{"compound": "SnGe2SiO8", "space_group": "P2", "method": "PBE", "mean electronic dielectric constant ε∞": 4.453, "orientationally averaged refractive index in the long-wavelength limit": 2.110}
{"compound": "SrTiO3", "space_group": "P4mm", "observed": "SrTiO3 (Pm-3m): electronic permittivity 6.1 (from refractive index squared); SrTiO3 (cubic, Pm-3m): refractive index 2.41 (mean index)", "method": "PBEsol", "mean electronic dielectric constant ε∞": 6.264, "orientationally averaged refractive index in the long-wavelength limit": 2.503}
{"compound": "Mg2ZnHgSTe3", "space_group": "Pmm2", "method": "PBEsol", "remark": "doubtful", "mean electronic dielectric constant ε∞": 8.441, "orientationally averaged refractive index in the long-wavelength limit": 2.905}
{"compound": "Cd2MgZnSe4", "space_group": "Pm", "method": "PBEsol", "remark": "doubtful", "mean electronic dielectric constant ε∞": 6.755, "orientationally averaged refractive index in the long-wavelength limit": 2.599}
{"compound": "Nb2SeS3Br4", "space_group": "Cm", "method": "PBE+D3(BJ)", "remark": "doubtful", "mean electronic dielectric constant ε∞": 6.336, "orientationally averaged refractive index in the long-wavelength limit": 2.517}
{"compound": "MgZn2Si3N6", "space_group": "Cm", "method": "PBE+D3(BJ)", "remark": "doubtful", "mean electronic dielectric constant ε∞": 5.462}
{"compound": "SiSe2", "space_group": "P3_121", "method": "PBEsol", "mean electronic dielectric constant ε∞": 8.330, "orientationally averaged refractive index in the long-wavelength limit": 2.886}
{"compound": "Na2TaNbO6", "space_group": "P4/mmm", "method": "PBEsol", "mean electronic dielectric constant ε∞": 5.704, "orientationally averaged refractive index in the long-wavelength limit": 2.388}
{"compound": "Be2SeS", "space_group": "P-4m2", "method": "PBEsol", "mean electronic dielectric constant ε∞": 5.776, "orientationally averaged refractive index in the long-wavelength limit": 2.403, "extraordinary minus ordinary refractive index": 0.001}
{"compound": "GeO2", "space_group": "P1", "observed": "GeO2 (P42/mnm): electronic permittivity 4.1 (in the basal plane); GeO2 (amorphous): refractive index 1.608 (at 589 nm, 293 K)", "method": "r2SCAN+D3(BJ)-ATM", "mean electronic dielectric constant ε∞": 2.281, "orientationally averaged refractive index in the long-wavelength limit": 1.510}
{"compound": "Li2TaNbO6", "space_group": "R3", "method": "PBEsol", "mean electronic dielectric constant ε∞": 5.380, "orientationally averaged refractive index in the long-wavelength limit": 2.320, "extraordinary minus ordinary refractive index": 0.004}
{"compound": "Li2BaSrF6", "space_group": "P4/mmm", "method": "PBEsol", "mean electronic dielectric constant ε∞": 2.577}
{"compound": "Li3AlGa2O6", "space_group": "C2/m", "method": "PBEsol", "mean electronic dielectric constant ε∞": 4.217}
{"compound": "MgZn4O5", "space_group": "R3m", "method": "PBE", "remark": "doubtful", "mean electronic dielectric constant ε∞": 4.745, "orientationally averaged refractive index in the long-wavelength limit": 2.178}
{"compound": "NaCl-type NaH", "observed": "refractive index 1.47 (at 589 nm, 298 K)", "method": "PBE", "mean electronic dielectric constant ε∞": 3.153, "orientationally averaged refractive index in the long-wavelength limit": 1.776, "extraordinary minus ordinary refractive index": 0.000}
{"compound": "Zn4Te3Se", "space_group": "P-43m", "method": "PBEsol", "remark": "doubtful", "mean electronic dielectric constant ε∞": 8.797}
{"compound": "Ca2ZnN2", "space_group": "I4/mmm", "method": "PBEsol", "remark": "doubtful", "mean electronic dielectric constant ε∞": 6.453, "orientationally averaged refractive index in the long-wavelength limit": 2.540}
{"compound": "Na4Mg2SeS3", "space_group": "Fmm2", "method": "PBEsol", "mean electronic dielectric constant ε∞": 3.609, "orientationally averaged refractive index in the long-wavelength limit": 1.900}
{"compound": "Li2PNO6", "space_group": "R32", "method": "RPBE", "mean electronic dielectric constant ε∞": 2.608}
{"compound": "ZnCdSn2O6", "space_group": "Cm", "method": "PBE", "remark": "doubtful", "mean electronic dielectric constant ε∞": 4.971, "orientationally averaged refractive index in the long-wavelength limit": 2.229}
{"compound": "cubic CaZrO3", "space_group": "Pm-3m", "observed": "CaZrO3 (orthorhombic perovskite, Pnma): refractive index 2.06 (at 589 nm, greatest principal value)", "method": "PBE", "mean electronic dielectric constant ε∞": 4.642, "orientationally averaged refractive index in the long-wavelength limit": 2.155, "extraordinary minus ordinary refractive index": 0.000}
{"compound": "Be4TeSe3", "space_group": "P-43m", "method": "PBE+D3(BJ)", "mean electronic dielectric constant ε∞": 6.471, "orientationally averaged refractive index in the long-wavelength limit": 2.544, "extraordinary minus ordinary refractive index": 0.000}
{"compound": "YLuScAlO6", "space_group": "R3", "method": "PBEsol", "mean electronic dielectric constant ε∞": 4.343, "orientationally averaged refractive index in the long-wavelength limit": 2.084, "extraordinary minus ordinary refractive index": -0.078}
{"compound": "CdMg2ZnS2Se2", "space_group": "Cmm2", "method": "PBEsol", "mean electronic dielectric constant ε∞": 5.512, "orientationally averaged refractive index in the long-wavelength limit": 2.348}
{"compound": "MgCdTe2", "space_group": "Cm", "method": "PBEsol", "remark": "doubtful", "mean electronic dielectric constant ε∞": 7.048, "orientationally averaged refractive index in the long-wavelength limit": 2.655}
{"compound": "SnSiGeN4", "space_group": "Pm", "method": "PBEsol", "mean electronic dielectric constant ε∞": 5.418, "orientationally averaged refractive index in the long-wavelength limit": 2.328}
{"compound": "Al2ScGaN4", "space_group": "Cm", "method": "PBEsol", "mean electronic dielectric constant ε∞": 7.196, "orientationally averaged refractive index in the long-wavelength limit": 2.683}
{"compound": "TiO2", "space_group": "P42/nmc", "observed": "TiO2 (anatase, I41/amd): refractive index 2.55 (visible); TiO2 (rutile, P42/mnm): electronic permittivity 7.37 (weighted mean over directions), size of the birefringence 0.287 (mean value)", "method": "PBEsol", "mean electronic dielectric constant ε∞": 8.088, "orientationally averaged refractive index in the long-wavelength limit": 2.844, "extraordinary minus ordinary refractive index": -0.447}
{"compound": "BaSr3F4Cl4", "space_group": "I4mm", "method": "PBE", "mean electronic dielectric constant ε∞": 2.882, "orientationally averaged refractive index in the long-wavelength limit": 1.698, "extraordinary minus ordinary refractive index": -0.016}
{"compound": "Cs2CaHgF6", "space_group": "Fm-3m", "method": "PBE", "mean electronic dielectric constant ε∞": 2.545}
{"compound": "tetragonal LaOCl", "method": "PBE", "mean electronic dielectric constant ε∞": 4.296, "orientationally averaged refractive index in the long-wavelength limit": 2.073, "extraordinary minus ordinary refractive index": -0.062}
{"compound": "NaLi2N3O6", "space_group": "Imm2", "method": "PBE", "mean electronic dielectric constant ε∞": 2.467, "orientationally averaged refractive index in the long-wavelength limit": 1.571}